Simulation summary

Formula	Symmetry	System	Method	Remark	Result	measured
lanthanum orthotantalate (LaTaO$_4$)	C2/c, No. 15	(0 1 0) surface, 5.7 Å film	PBE0@PBE	-	E$_{vac}$ − E$_{VBM}$ 8.41 eV	-
Ti$_2$HfN$_3$	P-3m1, No. 164	-	r²SCAN	-	a 3.083 Å; c lattice constant 7.469 Å	-
Al$_2$InSrAs	P3m1, No. 156	P dopant on an As site, 1 in 6	LAK	-	average DOS within approximately ±0.4 eV of the Fermi level 0.341 states/eV per atom	-
BiSbSe$_2$Te	C2/m, No. 12	-	r²SCAN+rVV10	-	calculated minimum direct energy gap 0.421 eV	BiSbSe2Te (tetradymite solid solution, R-3m): band gap 0.3 eV (77 K, scanning tunneling spectroscopy)
HfTiO4	-	(100) film, about 12 Å thick (on the ordered crystal's own axes), with Te for the outermost O	HSEsol	-	calculated minimum direct energy gap 1.248 eV	-
Sn$_2$CdMgO$_6$	R3, No. 146	-	HSEsol	-	calculated maximum bandgap in the neighbourhood of the Fermi energy 3.361 eV; calculated energy of the lowest unoccupied state relative to the highest occupied state 3.361 eV	-
MoSeTe	Pm, No. 6	2D sheet, 1 layer	LDA	-	electron affinity (EA) 3.92 eV	-
Ag5CuSn2	Pmm2	neutral Sn vacancy (site 1 of 2), 32-atom cell	GGA-PBE	-	average DOS within approximately ±0.4 eV of the Fermi level 0.304 states/eV per atom	-
SbBN$_2$	P-3m1, No. 164	C dopant on a N site (next to 3 Sb), 1 in 16	rev-vdW-DF2	doubtful	net spin magnetic moment per cell 0.360 μB; highest spin moment of any atom 0.135 μB	-
(1 1 1)-oriented L12 AlPt$_3$ surface	-	6.7 Å film	MEAM (force field)	-	surface energy σ 1.78 J/m2	-
HgCdSTe	P3m1, No. 156	-	Stillinger-Weber (force field)	-	C$_{44}$ 19.69 GPa; isotropic Poisson ratio (VRH) 0.322; longitudinal sound speed in the polycrystalline material 3.415 km/s; transverse sound velocity v$_t$ of the polycrystalline aggregate 1.751 km/s; θ$_D$ from elastic constants 189.8 K	-
SbAs$_7$	Pm, No. 6	Ge dopant on an As site (site 7 of 7), 1 in 28	LDA	doubtful: it includes the strain energy of another functional's geometry	substitutional energy 0.01 eV	-
(11-20)-oriented Sn$_3$CGe$_2$ surface	P3m1, No. 156	6.1 Å film	PET-OMat-S (machine-learned potential)	-	surface energy σ 0.29 J/m2	-
carborundum (SiC)	Pmma, No. 51	(1 0 0) surface, 7.5 Å film	r²SCAN	-	nearest-neighbor distance averaged over all atoms 1.761 Å; slab thickness between the outermost nuclei 6.276 Å; separation of the closest pair of atoms 1.516 Å	-
rutile-type ZrO2	P42/mnm	(100) surface, 9.7 Å film	rigid-ion Morse (force field)	-	surface energy σ 2.51 J/m2	ZrO2 (monoclinic, P21/c): mean surface energy 1.9 J/m² (surface enthalpy, derived from experimental data)
Si$_3$CGe$_2$	P3m1, No. 156	neutral C-on-Si antisite (next to 4 Ge), 24-atom cell, from the pure elements	SevenNet-l3i5 (machine-learned potential)	-	formation enthalpy 1.02 eV	-